Simulation summary

MgS2O6 (R-3) by DFT-PBE -> net magnetization 0.00 μB per atom
L12 VPt3 by r²SCAN+rVV10 -> formation energy -0.52 eV/atom [measured: VPt3 (I4/mmm): formation enthalpy = -110 kJ/mol (direct synthesis calorimetry at 1473 K)]
Ti2F5 (C2/c) by r²SCAN+U -> formation energy -3.50 eV/atom
BaCuAs (P6_3/mmc) by DFT-HSE06 -> theoretical smallest direct gap 0.87 eV, theoretical density 6.02 g/cc, signed distance to the hull of all other phases (positive above) -86 meV/atom
NaNi4P2 (P42/mnm) by r²SCAN+rVV10 -> theoretical density 6.25 g/cc, signed distance to the hull of all other phases (positive above) 9 meV/atom, E_coh 4.47 eV/atom, electronic density of states at the Fermi level N(E_F) 0.60 per eV per atom
Sc2Pt5Be2Al (P4/mbm) by DFT-r2SCAN -> volume per atom 14.5 Å3/atom
In3GaS4 (Cm) by DFT-r2SCAN -> net magnetization 0.00 μB per atom
LiCo6O7 (P1) by r²SCAN+U -> net magnetization 0.07 μB per atom
CsBrF (I4/mmm) by DFT-r2SCAN -> theoretical density 4.16 g/cc, signed distance to the hull of all other phases (positive above) -18 meV/atom, E_coh 2.93 eV/atom
K2CdO2 (Pbcn) by r²SCAN+rVV10 -> shear modulus 18 GPa, Young's modulus (Y) 49 GPa
Sr2ScIrO6 double perovskite by DFT-r2SCAN -> theoretical density 6.64 g/cc, signed distance to the hull of all other phases (positive above) -55 meV/atom, E_coh 5.82 eV/atom, electronic density of states at the Fermi level N(E_F) 0.29 per eV per atom
cubic K2LiAlF6 (Fm-3m) by r²SCAN+rVV10 -> volume per atom 11.7 Å3/atom [measured: volume = 12.06 Å³/atom (diffraction)]
UO2(OH)2·H2O (C2/c) by r²SCAN+rVV10 -> formation energy -1.92 eV/atom [measured: UO3(H2O)2 (schoepite): formation enthalpy = -1826.1 kJ/mol, or -1.8926 eV/atom (298.15 K, recommended weighted average, solution calorimetry)]
Ge2TeS (Pmc2_1) by DFT-PBE -> volume per atom 26.0 Å3/atom
Ni6AuZnN2 (Fm-3m) by DFT-r2SCAN -> volume per atom 10.7 Å3/atom
LuNi3Sn2 (P-62m) by DFT-r2SCAN -> theoretical density 9.67 g/cc, signed distance to the hull of all other phases (positive above) 34 meV/atom, E_coh 4.53 eV/atom, electronic density of states at the Fermi level N(E_F) 0.57 per eV per atom
GdNi2B2 (I4/mmm) by DFT-r2SCAN -> net magnetization 1.60 μB per atom
NaAg2F6 (P1) by DFT-r2SCAN -> volume per atom 15.4 Å3/atom
PdIBr (Pmn2_1) by HSEsol -> theoretical smallest direct gap 2.38 eV, theoretical density 5.26 g/cc, signed distance to the hull of all other phases (positive above) 22 meV/atom
Li3Mn2Cr3S8 (P-3m1) by r²SCAN+rVV10 -> maximum on-site magnetic moment 4.26 μ_B, volume magnetization μ_0M 0.42 T, ferromagnetic stabilization energy relative to the lowest competing magnetic order -73 meV per magnetic atom
CsCoCl3 (cesium cobalt trichloride) (P6_3/mmc) by DFT-HSE06 -> theoretical smallest direct gap 4.29 eV
LuOF (lutetium oxyfluoride) (P-3m1), no spin by HSE06+D3 -> formation energy -4.00 eV/atom
W4Al (I4/m), no spin by DFT-PBE -> theoretical electronic band gap 0.00 eV
Cr2ReO6 (P4_2/mnm) by r²SCAN+U -> maximum on-site magnetic moment 2.43 μ_B, volume magnetization μ_0M 0.88 T, ferromagnetic stabilization energy relative to the lowest competing magnetic order 6.5 meV per magnetic atom [measured: ordered moment = 1.63 μB (for Cr, 2 K, neutron powder diffraction)]